DFT results

r2SCAN predicts that PtCo3Ge2Si2 (No. 6) (under uniaxial strain of -1% in the [001] direction) has a unit-cell parameter a of 5.297 Å, a b-axis lattice constant of 3.291 Å, a unit-cell parameter c of 5.964 Å, a ρ_calc of 9.158 g cm⁻³, a mean distance to the closest neighbouring atom of 2.317 Å and a minimum first-shell distance around Co of 2.227 Å.
PBE+U predicts that Cr6OsO12 (No. 148) has a magnetic moment of 1.05 μB per atom.
In experiments on HfO2 (P21/c), the formation enthalpy is -1145 kJ/mol (298 K, Barin thermochemical tables). SevenNet-0 (machine-learned potential) predicts that baddeleyite-type HfO2 has a heat of formation of -3.59 eV/atom.
GFN1-xTB (tight binding) predicts that Sn11Si (No. 8) has a bulk modulus B of 56 GPa.
As measured, MgZnO2 (alloy, P63mc) has a band gap of 4.5 eV (film). HSEsol predicts that MgZnO2 (No. 59) (under uniaxial strain of +3.6% in the [001] direction) has a computed band gap of 3.56 eV.
PBEsol gives Ge2Sb2Te5 (No. 8) (+2.4% equibiaxial strain in (100)) (remark: doubtful) a strain energy Es of 9.770 meV atom⁻¹.
MACE-MPA-0 (machine-learned potential) predicts that Sc2GaN3 (No. 156) (lattice fixed to that of In2GaN3) has a C44 of 44.61 GPa, a ν_VRH of 0.274, a polycrystalline P-wave velocity of 6.473 km s⁻¹, a transverse sound velocity vt of the polycrystalline aggregate of 3.612 km s⁻¹ and an elastic-constant Debye temperature TD of 489.1 K.
In experiments on MgTi2O5 (Cmcm) at ambient pressure, the volume is 11.37 Å³/atom (diffraction). rigid-ion Morse (force field) predicts that karrooite (MgTi2O5) (No. 63) (at 3 gigapascals) has a V/N of 11.4 Å³/atom.
PBE predicts that K2AgTiF6 (No. 225) (remark: doubtful: the cells may be in different spin or electronic states, so their differences needn't come from the stated change) has a V/N of 17.3 Å³/atom.
LDA gives GeSi2O6 (No. 21) (under uniaxial strain of +1.5% in the [001] direction) a unit-cell parameter a of 5.082 Å, a b-axis lattice constant of 8.914 Å, a unit-cell parameter c of 5.731 Å, a ρ_calc of 2.875 g cm⁻³, a mean distance to the closest neighbouring atom of 1.623 Å and a minimum first-shell distance around O of 1.607 Å.
WC gives CoAg2Cu5 (No. 156) (under uniaxial strain of -1.5% in the [1-100] direction) a D(E) averaged from about 0.2 eV below to about 0.2 eV above EF of 0.487 states/eV per atom, a spin polarization ratio near the Fermi energy of -37.71 %, a largest on-site spin moment of 1.669 μ_B, a strain energy Es of 1.401 meV atom⁻¹ and a uniaxial stress (tension positive) of -2.412 GPa.
PBEsol gives SrNdV2O5 (No. 123) a ρ_calc of 6.481 g cm⁻³, a mean distance to the closest neighbouring atom of 2.071 Å, a unit-cell parameter a of 3.829 Å, a unit-cell parameter c of 7.230 Å and an average distance from the Sr site to its 12 nearest neighbors of 2.752 Å.
MACE-MPA-0 (machine-learned potential) predicts that Sr2Pd2Mg (No. 15) has a heat of formation of -0.60 eV/atom.
Experimentally, unstrained Ag3AsS3 (R3c) has a smallest direct gap of 2.17 eV (optical absorption). LDA gives Ag3AsS3 (C2/c) (-2% uniaxial strain along [001]) a computed min. direct gap of 1.261 eV.
MACE-MPA-0 (machine-learned potential) gives TaWMo2P4 (Pmm2) a heat of formation of -0.63 eV/atom.
LDA gives Ni (Fm-3m) (spins alternating (001) planes) (remark: doubtful: it includes the strain energy of another functional's geometry) an E − E(FM start) of 41.24 meV per Ni atom.